DFT results

Formula & Space group & System & Theory & Remark & Result & experiment \\
\hline
lanthanum indium chloride La4InCl5 & #2 & sulfur dopant on a chlorine site (SCl) (site 2 of 3), 1 in 20 & DFT-LDA & - & DOS near E_F (about ±0.4 eV) 0.444 states/eV per atom & - \\
MgZn2S3 & Imm2 & (010) surface, 5.8 Å film & HSE06 hybrid DFT & - & computed E_g^dir 3.896 eV & - \\
strontium iron gold oxide Sr2FeAuO6 & #148 & (11-20)-oriented surface, 8.4 Å film & DFT (PBEsol) & not the ground state & E_surf 0.6 J/m2 & - \\
Mo3RuCN & #5 & - & SevenNet-l3i5 (machine-learned potential) & - & V/N 12 A^3/atom & - \\
Ga3PAsSb & P-4m2 & Bi substituting for As, 1 in 4 & HSE06 hybrid DFT & - & computed largest energy gap near the Fermi level 0.839 eV; computed energy of the lowest unoccupied state relative to the highest occupied state 0.839 eV & - \\
Ag4SnSb & P4/mmm & (110) surface, 7.8 Å film & r2SCAN+D3(BJ) & - & DOS near E_F (about ±0.2 eV) 0.391 states/eV per atom & - \\
BaCaCuBiO5 & #99 & nitrogen dopant on an oxygen site (NO) (4-fold site), 1 in 20 & DFT (PBEsol) & - & DOS near E_F (about ±0.4 eV) 0.196 states/eV per atom & - \\
BaSrTaNbO6 & #216 & - & DFT-LDA & - & ΔE_f -3.3 eV/atom & - \\
Cd2ZnS2Se & #36 & - & DFT (PBEsol) & - & V/N 24 A^3/atom & - \\
Sr2CuO2ClBr & #107 & potassium dopant on a strontium site (KSr) (site 1 of 2), 1 in 10 & SCAN+rVV10 & doubtful: it includes the strain energy of another functional's geometry & substitutional energy 3.3 eV & - \\
ZrCo4Pd intermetallic & #216 & neutral vacancy on the palladium sublattice (VPd), 24-atom cell, from the pure elements & MACE-MPA-0 (machine-learned potential) & - & formation energy 2.3 eV & - \\
Sr2Au4Ge3As & #21 & gallium dopant on a germanium site (GaGe) (4-fold site), 1 in 9 & DFT (PBEsol) & - & DOS near E_F (about ±0.4 eV) 0.380 states/eV per atom & - \\
MoPd5Cu2 intermetallic & #69 & - & vdW-DF3-opt1 & - & DOS near E_F (about ±0.4 eV) 0.783 states/eV per atom & - \\
TlHfS2F & #11 & - & HLE16 & doubtful & CBM effective mass 1.00 m₀ & - \\
RbBrF6 & R-3m & (11-20) surface, 7.8 Å film & r2SCAN meta-GGA & - & E_vac − E_CBM 4.5 eV & - \\
α-NaVO3 (110) surface & - & 13.8 Å film & HISS & - & computed energy gap 5.3 eV & bulk NaVO3 (C2/c): band gap 3.1 eV (powder, 295 K, diffuse reflectance) \\